Computed values

PET-OMat-S (machine-learned potential) predicts that C4HfWZr2 in Pmmm has a Hill-averaged shear modulus GH of 176.5 GPa, a VRH Young's modulus of 428.8 GPa, a polycrystalline Poisson's ratio ν (Hill average) of 0.214, a longitudinal sound velocity vl (polycrystalline) of 6.917 km s⁻¹, an isotropic aggregate VS of 4.170 km s⁻¹ and a ΘD (elastic) of 597.6 K.
LDA predicts that In2BiSbS4 in P2/m has a mean atomic volume of 23.5 Å3/atom.
r2SCAN predicts that Al2F9Sc in P-3m1 has a mass per unit volume of 2.854 g/cm3, a mean NN distance of 1.818 Å, a cell parameter a of 5.269 Å, a cell length c of 6.531 Å, an average distance from Al to its 6 nearest neighbors of 1.807 Å and an average distance from Sc to its 6 nearest neighbors of 1.999 Å.
HISS predicts that Hf3N2Zr in Amm2 has a mean atomic volume of 15.4 Å3/atom.
B3PW91 gives cadmoselite (cadmium selenide) (-0.8% biaxial strain in the (11-20) plane) a calculated direct band gap of 1.663 eV. In experiments on unstrained CdSe (hexagonal, P63mc), the band gap is 1.8 eV.
PBEsol+D3 predicts that F6GeHg in R-3 has a me* of 0.49 m₀.
MACE-MPA-0 (machine-learned potential) gives AsGeMgP in I2_12_12_1 a heat of formation of -0.29 eV per atom.
r²SCAN+D3(BJ)-ATM predicts that Cs2GaCl5 in I4mm has an εs of 4.9.
r2SCAN gives beryllium selenide in P4_2/mnm (+2% uniaxial strain along [001], other dimensions held) a mean NN distance of 2.240 Å, a minimum first-shell distance around Se of 2.240 Å and a d_max from Se to its first coordination shell of 2.271 Å.
TM predicts that N4NbTi2Zr in Pmm2 has a calculated band gap of 0.00 eV.
rMGGAC gives Al2SSe2 in Imm2 a calculated direct band gap of 3.078 eV.
AK13 predicts that CdPbO3 in R-3 (on the lattice of CdSnO3) (remark: doubtful) has a ⟨ε∞⟩ of 5.028 and a polarization-averaged long-wavelength refractive index of 2.242.
PBEsol predicts that Ag2CuS4Sb in I-4 has a calculated band gap of 0.00 eV.
DSH+SOC predicts that NaAcSbH in P-6m2 (-1% uniaxial strain along [0001]) has a calculated direct band gap of 1.126 eV.
r2SCAN predicts that LaWO4 in Cmmm has a mean atomic volume of 14.4 Å3/atom.
r²SCAN+SOC gives Al2Ca2Ga4MgZn in C222 a heat of formation of -0.42 eV per atom.
optB86b-vdW gives AgAuIn2Zr8 in C2/m (+3% biaxial strain in the (001) plane) a mean density of states in a window of roughly ±0.4 eV centred on EF of 1.034 states/eV per atom.
PBEsol gives Sc6O in P-31m (-4.5% uniaxial strain along [0001], other dimensions held) (remark: without LO-TO splitting) an ω_max(Γ) of 404 cm-1.
EAM (force field) predicts that D022 tantalum trialuminide (-0.5% biaxial strain in the (100) plane) has a mean atomic volume of 16.9 Å3/atom. As measured, unstrained TaAl3 (I4/mmm) has a volume of 15.75 Å³/atom (293 K, diffraction).
TM predicts that Cu4Ni2Sb3Sn3 in R32 (remark: doubtful: the cell isn't fully relaxed) has a heat of formation of -0.16 eV per atom.
LDA predicts that Co3Ni2 in C2/m has a net spin moment of 1.21 μ_B/atom. As measured, Co0.6Ni0.4 (alloy, Fm-3m) has a saturation moment per atom of 1.33 μB.
HSE06 gives PdFeOTe in P4/nmm (-1.5% uniaxial strain along [110]) (remark: doubtful: it relaxed to a cell whose proportions differ from the given one's by over 8%) a mean density of states in a window of roughly ±0.2 eV centred on EF of 0.278 states/eV per atom, a spin polarisation near the Fermi level of -2.35 %, a maximum local spin moment of 3.786 μ_B, a ΔE vs. the undeformed cell of 2.874 meV per atom and a uniaxial stress σ (positive in tension) of -3.636 GPa.
r2SCAN predicts that BGaInP3 in P3m1 (+1% biaxial strain in the (0001) plane) has a ΔE vs. the undeformed cell of 1.989 meV per atom and a mean in-plane stress σ∥ (positive = tensile) of 1.713 GPa.
PBEsol predicts that PtRu in P4/mmm has a mean atomic volume of 14.1 Å3/atom.
HSE06+D3 predicts that COSe in R3m has a mean atomic volume of 25.6 Å3/atom.
SevenNet-0 (machine-learned potential) gives zinc selenide in P4_2/mnm a maximum zone-centre vibrational frequency of the computational cell of 209.4 cm-1.
r²SCAN+D3(BJ)-ATM gives Al2K2Se3Te in C2 a me* of 0.28 m₀.
MACE-MPA-0 (machine-learned potential) predicts that CuLa2Pd in Fm-3m has a heat of formation of -0.45 eV per atom.
revTPSS predicts that SSeTeZn3 in Imm2 has a me* of 0.13 m₀.
SCAN predicts that Rb2S2ScSe2Y in P2/m (remark: doubtful: it includes the strain energy of another functional's geometry) has a formation energy referenced to the P2/m phases of Rb2YScSe4 and Rb2YScS4 of 5.164 meV per atom.
PET-OMat-S (machine-learned potential) predicts that AgAuCo4Hf2 in I4/mmm has a mean atomic volume of 14.4 Å3/atom.
HSE06+D3(BJ) predicts that Bi4Cl3IS4 in P3m1 has a mean atomic volume of 28.2 Å3/atom.